DFT results

Formula, Symmetry, Case, Functional, Remark, Result, experiment
SbTiO3, R3m, -, DFT-r2SCAN, -, largest single-site spin moment (m_max) 0.849 μB, -
Ba3VRu2O9, P63/mmc, -, DFT-r2SCAN, -, largest single-site spin moment (m_max) 0.030 μB, -
ferric vanadate-II, -, "+0.75% shear, axes [001] and [010]", RPBE, not the ground state, largest single-site spin moment (m_max) 3.985 μB, "unstrained FeVO4 (P-1): ordered moment = 4.51 μB (for Fe, the largest of three sites, along the ellipse's major axis, at 2 K, by neutron diffraction)"
VO (vanadium monoxide), I4/mmm, at p = 4 GPa, rSCAN, -, largest single-site spin moment (m_max) 2.484 μB, -
Ca₅Ni₂Zn, I4/mcm, -, DFT-PBE, -, largest single-site spin moment (m_max) 0.000 μB, -
Li2MnO2, P-3m1, -, HSE03, -, largest single-site spin moment (m_max) 4.538 μB, -
Eu2Mn3O5, Immm, -, PBE+U, -, largest single-site spin moment (m_max) 6.710 μB, -
Ce₃TaO₆Cl₃, P6₃/m, ε_biax = +0.8% in the (0001) plane, DFT-PBEsol, -, largest single-site spin moment (m_max) 0.661 μB; E(ε) − E(0) 1.033 meV/atom; mean in-plane stress (negative in compression) 1.704 GPa, -